## Hf4AlC2Se (space group P-6m2), +1.5% biaxial strain in the (0001) plane
PET-MAD-S 1.6 (machine-learned potential) results
volume: 16.4 Å³/atom

## CO2 (space group P4_2/mnm), P = 0.5 GPa
PBEsol+D3 results
volume: 13.4 Å³/atom
measured: CO2 (Pa-3) at ambient pressure: volume = 14.82 Å³/atom (150 K, diffraction)